Calculations on rock-salt HfN (space group Fm-3m) with PBEsol yield a density of states within about 0.2 eV of the Fermi level of 0.309 states/eV per atom and a mean Fermi velocity of 10.83 10⁵ m/s. Calculations on the (100) surface plane of IrPdGe (space group P4/nmm) (7.8 Å film) with PBE yield a surface energy of 1.36 J/m2. Calculations on a neutral Se-on-Te antisite (site 2 of 4) in Zn$_3$SeTe$_2$ (space group P3m1) (36-atom cell, from the pure elements) with r2SCAN (remark: doubtful: it includes the strain energy of another functional's geometry) yield a formation energy of -0.64 eV. Calculations on Zr$_2$SSe$_3$ (space group Cm) with MACE-MPA-0+D3(BJ) (machine-learned potential) yield a shear modulus (Hill average) of 24.38 GPa, a Young's modulus (Hill average) of 59.44 GPa and a Poisson's ratio (Hill average) of 0.219. Calculations on TiF$_4$ (space group I4/mmm) with PBE+D3(BJ) yield a volume of 12.7 Å³/atom. Calculations on a Zr atom occupying a Ti lattice site (next to 6 Si, 2 Ti and 4 W) in Ti$_2$WMoSi$_4$ (space group Pmm2) (1 in 8) with PBEsol yield a density of states within about 0.4 eV of the Fermi level of 0.458 states/eV per atom. As measured, CdS (P63mc) has an ionisation energy of 7.26 eV (photoemission). With PBEsol, we obtain for the (11$\bar{2}$0) surface plane of hexagonal CdS (8.4 Å film) an ionization potential of 6.15 eV. Calculations on the (001) surface plane of tetragonal WSi$_2$ (11.8 Å film) with PBEsol yield a density of states within about 0.2 eV of the Fermi level of 0.531 states/eV per atom. Calculations on trigonal AgCr2K2O8Rb (space group No. 164) with HSE06 yield a computed band gap of 3.61 eV. With PBEsol, we obtain for a neutral vacant Cl site (site 2 of 2) in K$_4$Cl$_3$Br (space group R$\bar{3}$m) (under +1% of biaxial strain in the (0001) plane ({111} on the underlying cubic axes), 32-atom cell) a computed widest gap near the Fermi level of 3.596 eV. Calculations on the (11$\bar{2}$0) surface plane of hcp Rh (space group P6$_3$/mmc) (9.5 Å film) with LDA yield a density of states within about 0.2 eV of the Fermi level of 1.910 states/eV per atom. Calculations on the neutral Li interstitial in YScAl$_4$N$_6$ (space group Cm) (36-atom cell, from the pure elements) with PBEsol yield a formation energy of 1.99 eV. With rev-vdW-DF2, we obtain for a neutral Te vacancy (site 3 of 4) in WMo3S4Te4 (space group P3m1) (36-atom cell, from the pure elements) (remark: doubtful: it includes the strain energy of another functional's geometry) a formation energy of 1.78 eV. Calculations on BaSrHgBi$_2$ (space group Ima2) with PBE+D3 yield a formation energy of -0.69 eV/atom. With LDA, we obtain for a sheet of ZnWO4 (space group C2/c) (2 layers) an electron affinity of 4.68 eV. Calculations on the (001) surface plane of TiAl$_2$ (space group Cmcm) (7.5 Å film) with PBEsol yield a mean distance to the nearest neighbour of 2.706 Å, a distance between the film's outermost nuclei of 5.660 Å and a shortest distance between two atoms of 2.668 Å. With RPBE, we obtain for TaMo$_2$N$_3$ (space group R32) a density of states within about 0.4 eV of the Fermi level of 0.522 states/eV per atom and an energy of mixing from MoN and TaN in the P-6m2 structure of -2.487 meV/atom. With PET-OMat-S (machine-learned potential), we obtain for AlGaSb$_2$ (space group P$\bar{4}$m2) a shear modulus (Hill average) of 29.60 GPa, a Young's modulus (Hill average) of 73.68 GPa, an energy of mixing from GaSb and AlSb in the F-43m structure of 1.872 meV/atom, a Poisson's ratio (Hill average) of 0.245, a longitudinal speed of sound in a polycrystal of 4.323 km/s and a transverse speed of sound in a polycrystal of 2.513 km/s. With LDA, we obtain for the (110) surface of Pb5S4Se (space group I4/mmm) (8.8 Å film) a computed band gap of 0.68 eV. With PBE+D3(BJ), we obtain for a neutral S-on-W antisite (site 4 of 4) in W$_4$SSe$_7$ (space group P3m1) (36-atom cell) a mean outward shift of the defect site's first shell of neighbours of 0.063 Å and a largest shift of a host atom of 0.115 Å. With MS2, we obtain for the (100) surface plane of PtCuAl$_4$ (space group I422) (6.1 Å film) a work function of 4.46 eV. Measurements on Al2O3 (phase not stated) find a mean surface energy of 0.9 J/m². Calculations on the (11-20) surface of Al2O3 (space group R3m) (7.5 Å film) with SCAN (remark: doubtful: it includes the strain energy of another functional's geometry) yield a surface energy of 1.81 J/m2. Calculations on CsRbSn$_4$Cl$_5$Br$_5$ (space group P1) with PBE yield an electron effective mass of 0.62 m_e. With PET-MAD-S 1.6+D3(BJ) (machine-learned potential), we obtain for Ru$_2$GeSi (space group P2$_1$) a shear modulus (Hill average) of 72.61 GPa, a Young's modulus (Hill average) of 188.8 GPa, a Poisson's ratio (Hill average) of 0.300, a longitudinal speed of sound in a polycrystal of 5.222 km/s, a transverse speed of sound in a polycrystal of 2.791 km/s and an elastic Debye temperature of 389.9 K.